Calculated properties

AsNS2F6 (C2/m) by rev-vdW-DF2 → E_form -1.5 eV atom⁻¹; vs experiment: AsNS2F6 (phase not stated): formation enthalpy -1413.8 kJ/mol (298 K, fluorine reaction calorimetry)
AgBa₂IO₆ (R3̄, No. 148) by HSEsol → calculated direct band gap 2.29 eV, theoretical density 6.81 g/cm3
Cr₂Mg₃Si₃O₁₂ garnet by r²SCAN+U → E_form -2.9 eV atom⁻¹
Ni₆MgO₇ (R3̄, No. 148) by r²SCAN+rVV10 → net spin moment 0.0 μB/atom
CuMn₁₂Lu₁₀C₁₈ (Cm, No. 8) by DFT (r2SCAN) (remark: the magnetic order is undecided) → maximum local moment m_max 4.10 μB, magnetization 0.06 T, magnitude of the spin polarization at the Fermi level 25 %, E(lowest non-FM order) − E(FM) -8 meV per magnetic atom
PbF4 (I4/mmm) by r²SCANh → net spin moment 0.0 μB/atom
NH₂Se₃Br₂ (P1̄, No. 2) by r²SCAN+D4 → theoretical density 3.70 g/cm3, energy above the convex hull of competing phases 164 meV atom⁻¹
full-Heusler TiRu₂Si by r²SCAN+rVV10 → theoretical density 8.78 g/cm3, energy above the convex hull of competing phases -141 meV atom⁻¹, crystal binding energy relative to isolated atoms 6.76 eV atom⁻¹
NbRb₂ClF₆ (Fmm2, No. 42) by r²SCAN+rVV10 → E_form -3.2 eV atom⁻¹
Pb3Zr2S3 (P-6m2), no spin by DFT (r2SCAN) → theoretical density 7.69 g/cm3, crystal binding energy relative to isolated atoms 4.67 eV atom⁻¹, N(EF) 0.648 per eV per atom
Pb₂PdBa₅ (Fmmm, No. 69) by DFT (r2SCAN) → net spin moment 0.0 μB/atom
PtSrGeSb₂ (I4mm, No. 107) by r²SCANh → E_form -0.6 eV atom⁻¹
Sr2MnGaO5 (Pmn21) by DFT (r2SCAN) → average volume per atom 14 Å³/atom; vs experiment: Sr2MnGaO5 (Ima2): volume 13.46 Å³/atom (diffraction)
CrCl₃ (R3̄c, No. 167) by DFT (PBE) → maximum local moment m_max 2.68 μB, magnetization 0.41 T, E(lowest non-FM order) − E(FM) 6.6 meV per magnetic atom; vs experiment: CrCl3 (R-3): ordered moment 2.86 μB (for Cr, at 5.5 K, by neutron diffraction, on a single crystal); CrCl3 (phase not stated): saturation magnetisation 0.388 T
SbBr₄Cl (Pmmn, No. 59) by r²SCAN+D4 → E_form -0.5 eV atom⁻¹
AuAgK₂Cl₆ (C2/m, No. 12) by the Wannier-Mott model (on r²SCAN's masses and permittivity) → calculated excitonic binding energy entering the optical bandgap 0.06 eV
Fe3MoO6 (R-3) by r²SCAN+U → maximum local moment m_max 3.90 μB, magnetization 0.00 T, E(lowest non-FM order) − E(FM) -286.8 meV per magnetic atom
VMnK₂O₄ (Pc, No. 7) by r²SCAN+U → E_form -2.2 eV atom⁻¹
LuYbRbF₆ (I4mm, No. 107) by DFT (r2SCAN) → E_form -3.9 eV atom⁻¹
CsInF3 (Fm-3m) by DFT (r2SCAN) → average volume per atom 21 Å³/atom
InPt₂La (P6₃/mmc, No. 194) by DFT (r2SCAN) → average volume per atom 22 Å³/atom
GaCo₂Fe₂ (R3̄m, No. 166) by DFT (r2SCAN) → maximum local moment m_max 2.87 μB, magnetization 1.74 T, magnitude of the spin polarization at the Fermi level 39 %, E(lowest non-FM order) − E(FM) 155 meV per magnetic atom
V2CoB2 (P4/mbm) by DFT (r2SCAN) → incompressibility 272 GPa
CdKBr₃ (R3̄, No. 148) by r²SCAN+rVV10 → theoretical density 3.95 g/cm3, energy above the convex hull of competing phases 52 meV atom⁻¹, crystal binding energy relative to isolated atoms 2.73 eV atom⁻¹
LuTlF₄ (Pmc2₁, No. 26) by optB86b-vdW → theoretical density 8.09 g/cm3, energy above the convex hull of competing phases 60 meV atom⁻¹
Re₂Ba₃O₇ (I4/mmm, No. 139), transition: Néel by PBE linear response, Monte Carlo → antiferromagnetic ordering temperature T_N from linear-response exchange parameters 728 K
MnLi₂Se₂ (R3̄m, No. 166) by r²SCAN+rVV10 → average volume per atom 20 Å³/atom
monoclinic Y₂O₃ (C2/m, No. 12) by hybrid DFT (HSE06) → calculated band gap 5.6 eV; vs experiment: Y2O3 (cubic, Ia-3): band gap 5.6 eV
MnLi₃Cl₆ (C2, No. 5) by r²SCAN+U → net spin moment 0.4 μB/atom
Co17VO24 (P-3m1) by a learned potential, quasi-harmonic to first order, on a structure that the potential relaxed and DFT didn't → mean linear thermal expansivity at room temperature calculated with a machine-learned force field (MLFF) 4.3 10⁻⁶/K, mean linear thermal expansion coefficient from 300 to 1000 K predicted by a machine-learning potential 5.9 10⁻⁶/K, mean Grüneisen constant at room temperature using a machine-learned force field 0.92, MLIP-predicted isochoric thermal pressure coefficient at room temperature 2.81 MPa/K, αa(300 K) from a machine-learned interatomic potential 4.9 10⁻⁶/K, linear thermal expansion coefficient along the b axis at room temperature from a machine-learned potential 4.9 10⁻⁶/K
TlYb₃ (Pm3̄m, No. 221) by DFT (r2SCAN) → incompressibility 34 GPa
Ca3PdBr4 (P-3m1) by optB86b-vdW (remark: the crystal is unstable) → reaction energy for loss of bromine as a solid 2.21 eV per Br atom